Computed values

Ga3Ca3As4 in No. 11 by r²SCAN -> E_f -0.94 eV atom⁻¹
SrBr2 in Pnma, (101) surface by r²SCAN -> E_surf 0.16 J m⁻²
V3Cr5Ag2 in P4/nmm by r²SCAN (remark: the magnetic order is undecided) -> site magnetic moment (max.) 2.30 μ_B, saturation magnetic polarisation J_s 0.05 T, magnitude of the spin polarization at the Fermi level 49 %
Ga8Fe4Sc in No. 139 by r²SCAN -> net magnetization 0.63 Bohr magnetons per atom
Na2Se2O7 in No. 15 by derived from DFT (r2SCAN) -> starting DFT (r2SCAN) gap for G0W0 3.96 eV
IrRuZr2B4 in No. 31 by r²SCAN -> shear modulus 127.6 GPa, tensile modulus 327 GPa
LiCu2O2 in Pnma by r2SCAN+U -> E_f -1.17 eV atom⁻¹; vs measured: formation enthalpy = -555.8 kJ/mol (powder, 298 K, HCl solution calorimetry at room temperature)
AlGe3N5 in No. 4 by r²SCAN -> density 4.81 g/cm3, cohesive energy 4.78 eV atom⁻¹